Computed values

Calculations on La5Ga intermetallic (Cmmm) with PET-OMat-S (machine-learned potential) yield a shear modulus (Hill average) of 10.69 GPa, a Young's modulus (Hill average) of 28.75 GPa, a Poisson's ratio (Hill average) of 0.345, a longitudinal speed of sound in a polycrystal of 2.632 km/s, a transverse speed of sound in a polycrystal of 1.281 km/s and an elastic Debye temperature of 134.3 K.

With DFT-r2SCAN, we obtain for Sr2SnO2SeS (Cm) (+1% (100) biaxial strain, out-of-plane dimension fixed) a lowest optical phonon at the zone centre (negative if imaginary) of 77.98 cm⁻¹, a mean electronic relative permittivity of 4.949 and a long-wavelength refractive index (mean over directions) of 2.225.

With DFT (LDA), we obtain for In3SbP3As (Amm2) (remark: doubtful: it includes the strain energy of another functional's geometry) a formation energy of 0.0 eV per atom.

Calculations on the sodium barium sulfide Na2BaS2 (I4/mmm) with WC yield a formation energy of -1.4 eV per atom.

With DSH, we obtain for the potassium tantalum oxide KTaO3 (R-3) a calculated smallest direct gap of 7.848 eV. Experimentally, KTaO3 (Pm-3m) has a smallest direct gap of 4.15 eV (295 K, spectroscopic ellipsometry).

Calculations on Zr2RuZn (P4/mmm) with PET-OMat-S (machine-learned potential) yield a lowest optical phonon at the zone centre (negative if imaginary) of 112.1 cm⁻¹.

Calculations on Sc2PBi (P6_3/mmc) (at 1.5 gigapascals) with LAK yield a volume of 23 Å³ per atom.

Calculations on Mn2CoIn (F-43m) with optPBE-vdW (remark: not the ground state) yield a volume of 15 Å³ per atom.